DFT results

We ran optB86b-vdW on AgMgInBr6 in R3, no. 146 and found that its volume is 28 Å³ per atom.

We ran r2SCAN+rVV10 on PdGeS3 in Pmma and found that its volume is 21 Å³ per atom.

We ran r2SCAN on LiCa2NTe in P4/mmm, no. 123 and found that its volume is 20 Å³ per atom.

When SnMoO4 in I41/a is calculated with r2SCAN+rVV10, the volume is 14 Å³ per atom.

When BiSb in I4mm, no. 107 is calculated with vdW-DF-cx, the volume is 31 Å³ per atom.

Experiment gives HfRh (Pm-3m) a volume of 16.80 Å³/atom (diffraction). We ran r2SCAN on HfRh in Pm-3m and found that its volume is 17 Å³ per atom.

We ran r2SCAN on Li2GeS2 in P21/m and found that its volume is 20 Å³ per atom.

We ran r2SCAN+rVV10 on K3NaAu2As2 in P21/m and found that its volume is 27 Å³ per atom.

We ran r2SCAN on La3CdO in Pm-3m, no. 221 and found that its volume is 26 Å³ per atom.

When La2MgTl in Fm-3m, no. 225 is calculated with r2SCAN, the volume is 31 Å³ per atom.

We ran r2SCAN on ordered Ba0.5Sr0.5S in R-3m, no. 166 and found that its volume is 30 Å³ per atom.

When CuGaGe2P4 in Pc, no. 7 is calculated with r2SCAN, the volume is 19 Å³ per atom.